We ran PBE0@PBE on BaPbSr2Hf4O12 [I4/mmm] (+1% biaxial strain in the (001) plane, other dimensions held) and found that its calculated smallest direct gap is 5.968 eV. We ran LDA on W2Re2SSe7 [P3m1] and found that its formation energy is -0.4 eV per atom. We ran LDA on the indium aluminum sulfide InAlS3 [R3c] (+1% (0001) biaxial strain) and found that its calculated smallest direct gap is 1.441 eV. We ran PBE on w-BN [P6_3mc] (-3% (10-10) biaxial strain) (remark: without LO-TO splitting) and found that its highest zone-center phonon is 1158 cm⁻¹. In the lab, unstrained BN (hexagonal, AA' stacking, P63/mmc) shows a highest zone-centre phonon of 1367 cm⁻¹ (infrared spectroscopy). We ran revPBE on the copper sulfide CuS [P4_2/mmc] (+1% (001) biaxial strain) and found that its density of states within about 0.2 eV of the Fermi level is 0.423 states/eV per atom, its mean Fermi velocity is 5.824 10⁵ m/s, its energy relative to the unstrained cell is 1.015 meV/atom and its mean in-plane stress, positive in tension is 0.838 GPa. When ordered PtSb0.5As0.5 [P-6m2] (-2% (0001) biaxial strain) is calculated with PBEsol (remark: doubtful), the mean Fermi velocity is 6.231 10⁵ m/s. We ran PET-MAD-S 1.6 (machine-learned potential) on CaZnBiF [P4/nmm] (remark: doubtful: the cell is unstable against strain in DFT) and found that its shear modulus (Hill average) is 7.37 GPa, its Young's modulus (Hill average) is 21.05 GPa, its elastic constant C11 is 108.7 GPa, its elastic constant C12 is 11.31 GPa, its elastic constant C13 is 34.71 GPa and its elastic constant C33 is 60.74 GPa. We ran PBEsol on orthorhombic MgSiN2 and found that its electron effective mass is 0.35 electron masses.